DFT results

PET-OMAD-S (machine-learned potential) predicts that V in Im-3m has a C11 of 214.2 GPa, a C12 of 136.2 GPa and a C44 of -5.29 GPa. In experiments on it, the C11 is 228 GPa (cubic, single crystal, 293 K), the C12 is 119 GPa (single crystal, 300 K) and the C44 is 42.6 GPa (single crystal).

HSE predicts that Ti2Ir in I4/mcm (remark: doubtful: the cell is unstable against strain in DFT) has a C11 of 197.6 GPa, a C12 of 228.9 GPa, a C13 of 93.36 GPa, a C33 of 350.7 GPa and a C44 of 59.98 GPa.

GGA-PBEsol gives Na2BaSiTe4 in I-42m (remark: doubtful: the cell is unstable against strain in DFT) a C11 of 43.54 GPa, a C12 of 15.48 GPa, a C13 of 12.88 GPa, a C33 of 33.50 GPa and a C44 of 7.94 GPa.

GGA-PBEsol gives MgZr2Ir3 in P4/mmm (remark: doubtful: the cell is unstable against strain in DFT) a C11 of 188.3 GPa, a C12 of 243.7 GPa, a C13 of 116.9 GPa, a C33 of 294.0 GPa and a C44 of 71.29 GPa.

GGA-PBEsol gives CuFe2IO6 in R3 (remark: doubtful: the cell is unstable against strain in DFT) a C11 of 145.6 GPa, a C12 of 145.4 GPa, a C13 of 57.51 GPa, a C33 of 115.6 GPa and a C44 of -3.88 GPa.

PET-OMat-S (machine-learned potential) predicts that Ti8Mo2CuNi in I4/mmm has a C11 of 157.5 GPa, a C12 of 109.7 GPa, a C13 of 98.87 GPa, a C33 of 154.3 GPa and a C44 of -101.5 GPa.

GGA-PBEsol predicts that HfMoSn in I4/mmm (remark: doubtful: the cell is unstable against strain in DFT) has a C11 of 95.72 GPa, a C12 of 141.0 GPa, a C13 of 112.7 GPa, a C33 of 268.7 GPa and a C44 of 23.27 GPa.

MACE-MPA-0 (machine-learned potential) gives ZrRhNiGa in F-43m a C11 of 163.2 GPa, a C12 of 164.4 GPa and a C44 of 33.66 GPa.

MACE-MPA-0 (machine-learned potential) predicts that CsYIn2Br6 in R3 has a C11 of 12.83 GPa, a C12 of 11.87 GPa, a C13 of 6.54 GPa, a C33 of 8.97 GPa and a C44 of 2.85 GPa.

PET-OMat-S (machine-learned potential) predicts that ScCu2Sn3 in P6/mmm has a C11 of 66.72 GPa, a C12 of 67.44 GPa, a C13 of 38.12 GPa, a C33 of 140.9 GPa and a C44 of -3.35 GPa.

PET-MAD-S 1.6 (machine-learned potential) predicts that LaAlGa2 in P-3m1 (remark: doubtful: the cell is unstable against strain in DFT) has a C11 of 118.6 GPa, a C12 of 34.54 GPa, a C13 of 46.82 GPa, a C33 of 116.3 GPa and a C44 of -426.8 GPa.

MACE-MPA-0 (machine-learned potential) predicts that ZrAuCuSn in F-43m (remark: doubtful: the cell is unstable against strain in DFT) has a C11 of 104.5 GPa, a C12 of 109.0 GPa and a C44 of 21.90 GPa.

PET-OMAD-S (machine-learned potential) predicts that CaAg2Cu4 in I4/mmm has a C11 of 144.5 GPa, a C12 of 77.19 GPa, a C13 of 56.50 GPa, a C33 of 179.0 GPa and a C44 of -15.17 GPa.

SevenNet-l3i5 (machine-learned potential) predicts that TiCoSb in P4/nmm has a C11 of 139.4 GPa, a C12 of 80.71 GPa, a C13 of 74.53 GPa, a C33 of 219.7 GPa and a C44 of -4.20 GPa.

PET-OMAD-S (machine-learned potential) gives NaCu2VSe4 in P-42m a C11 of 54.54 GPa, a C12 of 11.33 GPa, a C13 of 7.55 GPa, a C33 of 31.49 GPa and a C44 of -1.89 GPa.

PET-OMat-S (machine-learned potential) predicts that PbZn3Se2Te2 in R3m has a C11 of 51.36 GPa, a C12 of 37.72 GPa, a C13 of 22.72 GPa, a C33 of 70.86 GPa and a C44 of -59.03 GPa.